Computed values

Crystal; Space group; System; Functional; Remark; Atomic volume [Å³/atom]; experimental value
BrC2ClLa2N4; No. 6; 1 + 1 superlattice; PBEsol; -; 16.0; -
GaGeNi4Sr2; No. 25; 1 + 1 superlattice; PBEsol; -; 18.8; -
MoP; P63/mmc; -; PBEsol; -; 14.2; MoP (P-6m2): volume = 14.35 Å³/atom (diffraction)
V2FeRu; Pmmm; 3 + 3 superlattice; PET-OMat-S (machine-learned potential); -; 12.8; -
Cu6SiGe; Pmm2; 1 + 1 superlattice; PET-MAD-S 1.6 (machine-learned potential); -; 11.9; -
Pb2SSe; No. 166; 1 + 1 superlattice; PBEsol; -; 27.0; -
Ac2ClFH2I2; No. 160; 2 + 2 superlattice; PET-MAD-S 1.6+D3(BJ) (machine-learned potential); -; 24.8; -
ZrNb2N; P4/nmm; -; PET-OMAD-S (machine-learned potential); -; 15.0; -
O2PbSn; No. 11; 4 + 4 superlattice; r²SCAN+D3(BJ); -; 18.6; -
Ta5V5Ru2; Pmma; 2 + 2 superlattice; PBEsol; -; 14.9; -
Cu3Ag3In2; R-3m; 1 + 1 superlattice; PBEsol; -; 15.8; -
AlScTe2; No. 187; 2 + 2 superlattice; r²SCAN+D3(BJ)-ATM; -; 26.0; -
BaGe2; No. 164; -; SevenNet-l3i5 (machine-learned potential); -; 28.9; BaGe2 (I41/amd): volume = 27.76 Å³/atom (diffraction)
GeSnY2; No. 12; 4 + 4 superlattice; HSE06; -; 25.0; -
NaLaNiCuAs2; P3m1; 1 + 1 superlattice; AM05; -; 20.0; -
WNbSe2S2; P-6m2; 2 + 2 superlattice; GFN1-xTB (tight binding); doubtful: it relaxed to a cell whose proportions differ from the given one's by over 8%; 17.3; -
TaNb; R-3m; -; r2SCAN; -; 18.5; -
Cl4Li2Mn; No. 65; -; r2SCAN; -; 19.8; -
anatase O2Ti; -; -; PBEsol; -; 11.3; volume = 12.01 Å³/atom (diffraction)
Fe6GeSi; No. 115; 2 + 2 superlattice; LDA; -; 10.8; -
SSc4SeZn2; No. 38; 1 + 1 superlattice; r2SCAN; -; 19.3; -
Co3Ir3Ti2; No. 166; 1 + 1 superlattice; HSE06; doubtful: a missing or small moment may come from starting with too little spin, or none; 12.8; -
AgAuBa2F2O4Sr2; No. 12; 4 + 4 superlattice; r2SCAN; -; 20.9; -
BiMg2SbSr2; No. 129; 2 + 2 superlattice; r2SCAN; -; 30.5; -